| crystal | symmetry | case | expt. | functional | remark | magnetic moment per atom [μB/atom] |
|---|---|---|---|---|---|---|
| YCrO3 | R-3c | - | - | HSE06 | - | 0.00 |
| gadolinium manganite | R-3c | - | - | PBE | not the ground state | 2.19 |
| vanadium dioxide | I41/amd | fixed HfO2 cell | - | PBE | - | 0.33 |
| Ta4Ni2Rb2O13 | C2/m | - | - | r2SCAN | - | 0.19 |
| ReSnS3Se | P3m1 | - | - | HSE06 | - | 0.50 |
| Mo2Nb2Se5Te3 | P3m1 | - | - | PBE+D3(BJ) | - | 0.08 |
| RuVO3 | R32 | - | - | PBE | - | 0.19 |
| NiVSi | F-43m | fixed TaNiSi cell | - | PBE | - | 0.32 |
| AlCo8Mo3 | R3m | - | - | PBE | - | 0.45 |
| Ni3LuBa2O7 | Pmmm | - | - | r2SCAN | - | 0.38 |
| awaruite (Ni3Fe) | - | biaxial ε_∥ = -2%, (001) plane | unstrained Fe0.25Ni0.75 (Pm-3m): saturation moment per atom 1.22 μB (single crystal, 300 K, atomically ordered, volume magnetization) | PBEsol | - | 1.16 |
| CsCl-type cobalt aluminide | - | fixed CoGa cell | - | r2SCAN | - | 0.06 |
| HfZnCu2O4 | P-3m1 | - | - | PBE | - | 0.03 |
| hexagonal GdH3O3 | - | biaxial ε_∥ = +0.5%, (0001) plane | unstrained GdH3O3 (P63/m): saturation moment per atom 0.9986 μB (powder, in a saturating field, 2 K, SQUID magnetisation) | PBE | - | 1.00 |
| Ni9Pt2Mn | P4/mmm | - | - | LDA | - | 0.80 |
| Mn2CoAgSb2 | R3m | -2% uniaxial strain along [11-20] | - | PBE | - | 1.34 |
| L21 SnFeCo2 | - | - | SnFeCo2 (Fm-3m): saturation moment per atom 1.295 μB (film, 5 K, magnetometry) | WC | - | 1.33 |
| In2Fe3Lu12 | I4/mmm | - | - | PBE | - | 0.00 |
| BiSnCuCo | P3m1 | fixed AuCuSnBi cell | - | PBE | - | 0.06 |
| LiMnO2 | P-1 | -4.5% biaxial strain in the (001) plane, other dimensions held | - | HSE06 | - | 0.00 |
| AgFe5F12 | Cmmm | - | - | r2SCAN | - | 0.25 |
| lithium hexafluoromanganate(IV) | P42/mnm | biaxial ε_∥ = -2.4%, (001) plane | - | RPBE | - | 0.33 |
| Co3Ru | P-6m2 | under an applied pressure of 20 GPa | - | PBEsol | - | 0.00 |
| Fe2VTi | P4/mmm | - | - | LAK | doubtful | 0.27 |
| ScMn2Sb2 | P-3m1 | +2.4% biaxial strain in the (0001) plane, other dimensions held | - | PW91 | - | 0.00 |
| MnNbN | I41md | biaxial ε_∥ = +2%, (001) plane | - | WC | - | 0.00 |
| SnWNi2 | Fm-3m | fixed Ni2MnSn cell | - | revPBE | - | 0.00 |
| V2MnCrO7 | C2 | - | - | PBEsol | - | 0.82 |
| CrGe2S3 | Immm | +1.2% uniaxial strain along [001] | - | LDA | - | 0.67 |
| CoAgCaAs2 | I-4m2 | - | - | PBEsol | - | 0.00 |
| CoSrNO2 | P4/mmm | ε_[110] = +1.6%, uniaxial | - | PBEsol | - | 0.07 |
| Mn2Hg2N | Cmmm | - | - | AM05 | - | 0.00 |